DFT results

Within PBEsol, TiAg2Al [Fm-3m] (remark: without LO-TO splitting) is found to have a highest zone-center phonon of 232 cm-1. TiGa2 [Cmmm] (+2.4% axial strain along [010] at fixed cross-section) was studied in AM05, where its density of states within about 0.2 eV of the Fermi level equals 0.437 states/eV per atom. When TmIn3 (Pm-3m) is measured, the volume is 22.10 Å³/atom (diffraction). TmIn3 [Pm-3m] was studied in PBEsol, where its volume equals 23.6 Å³/atom. HfSnS2Se2 [P-3m1] was studied in GLLB-SC, where its electron effective mass equals 0.49 m_e. Within PBEsol, Cd4Sn2STe5 [P3m1] (remark: without LO-TO splitting) is found to have a highest zone-center phonon of 180 cm-1. Ti3NbAl8 [Cm] (-1% axial strain in the [010] direction) was studied in PBEsol, where its volume equals 15.6 Å³/atom. When unstrained Li2TiF6 (P42/mnm) is measured, the volume is 10.64 Å³/atom (diffraction). Li2TiF6 [P4_2/mnm] (+2.4% biaxial strain parallel to (100)) was studied in PET-MAD-S 1.6 (machine-learned potential), where its volume equals 10.9 Å³/atom. Within rev-vdW-DF2, TiPt2Se6 [C2/m] is found to have a volume of 21.5 Å³/atom.